GW (G₀W₀@r2SCAN) predicts that Si3Ge5 in R3m (+3% biaxial strain in the (0001) plane) has a calculated Eg^dir of 0.569 eV.
Experimentally, unstrained O2Si (P42/mnm) has an optical gap of 8.75 eV (single crystal, 290 K, optical absorption threshold). mBJ gives coesite (O2Si) ((010) plane strained biaxially by +1.6%, remaining dimensions unchanged) a calculated Eg^dir of 7.941 eV.
r2SCAN predicts that brownmillerite In2O5Sr2 in #46 (-1.6% (100) biaxial strain) has a calculated Eg^dir of 1.373 eV.
GW (G₀W₀@HSE06) gives MgH12TeO9 in R3 a calculated Eg^dir of 7.386 eV.
v2-sregTM predicts that AgSScSe in #160 (in the AgInSeS lattice) has a calculated Eg^dir of 1.827 eV.
GW (G₀W₀@r2SCAN) gives Mg2Se3Te2Zn3 in #160 (at p = 1 GPa) a calculated Eg^dir of 1.868 eV.
PBEsol+D3(BJ) predicts that O2Sr in #62 (at p = 10 GPa) has a calculated Eg^dir of 4.003 eV.
LDA predicts that C19Cr2Fe3O19Sb2 in P-1 (-2% uniaxial strain along [010]) has a calculated Eg^dir of 1.657 eV.
r2SCAN+SOC predicts that Pb4S2Se3Zn in #166 (remark: doubtful: the gap is so narrow that the bands may be crossed or inverted) has a calculated Eg^dir of 0.166 eV.
PBE0 predicts that C2H2N2S in #62 (at p = 8 GPa) has a calculated Eg^dir of 3.597 eV.
HSEsol predicts that Al5As4GaSb2 in #156 (+5.4% shear deformation between [0001] and [1-100]) has a calculated Eg^dir of 0.530 eV.
HSE06+D3 predicts that PtS6Te2 in #12 ([010] axis strained uniaxially by +1.5%) has a calculated Eg^dir of 1.499 eV, a strain energy per atom of 1.829 meV per atom and a longitudinal stress in uniaxial tension (+) or compression (−) of 1.689 GPa.
PBEsol predicts that CdPbSSe in #160 has a calculated Eg^dir of 1.312 eV.
vdW-DF gives Br6TiZn in #225 a calculated Eg^dir of 0.470 eV.
HSE06 gives AlInSb2 in #160 a calculated Eg^dir of 0.970 eV.
SCAN0 predicts that AlGa2In2Sb5 in #20 (+0.5% (001) biaxial strain) has a calculated Eg^dir of 1.153 eV.
HSE06 predicts that As3Ga5In3P5 in #25 has a calculated Eg^dir of 1.400 eV and a median optical transition energy of 4.917 eV.
LDA predicts that C22H18N2O2S4 in P21/c has a calculated Eg^dir of 1.185 eV.
HSE06+D3 gives SSe2 in #1 a calculated Eg^dir of 2.491 eV.
rSCAN gives AlGaSe2 in #140 a calculated Eg^dir of 0.377 eV.
rVV10 gives C8H4Cl2N2 in #15 a calculated Eg^dir of 2.512 eV.
HSE06 gives AlIn4P4Sb in #44 (+1.5% (001) biaxial strain) a calculated Eg^dir of 0.991 eV and a median optical transition energy of 4.527 eV.
HSE06 predicts that Cl4F2K2S in #139 (in the K2SeF2Cl4 lattice) has a calculated Eg^dir of 3.158 eV and a harmonic mean of the directional hole effective masses of 1.758 m₀.
HSE06 gives H6Mg2Ru in #225 (at p = 12 GPa) a calculated Eg^dir of 4.705 eV and a harmonic mean of the directional hole effective masses of 0.701 m₀.
HSE06 gives LaSe4V in #88 a calculated Eg^dir of 1.195 eV.
LDA predicts that Al3Ga5S3Se5 in #156 (at p = 4.5 GPa) has a calculated Eg^dir of 1.308 eV.
r2SCAN0 predicts that BeTe4Zn3 in #121 has a calculated Eg^dir of 3.727 eV.
r2SCAN0 predicts that C4H9PO4S in Pc (+2% uniaxial strain along [001]) has a calculated Eg^dir of 6.426 eV.
evGW0@r2SCAN predicts that Br2ISn in #12 (-1% (001) biaxial strain) has a calculated Eg^dir of 4.577 eV.
GW (G₀W₀@r2SCAN) gives C17H10FN3O2 in #2 (at p = 1.5 GPa) a calculated Eg^dir of 3.956 eV.
PBEsol gives H2PbSr3 in #63 (in the Ca3PbH2 lattice) (remark: doubtful: the gap is so narrow that the bands may be crossed or inverted) a calculated Eg^dir of 0.054 eV.
r2SCAN gives K2NbS4V in #187 a calculated Eg^dir of 0.388 eV.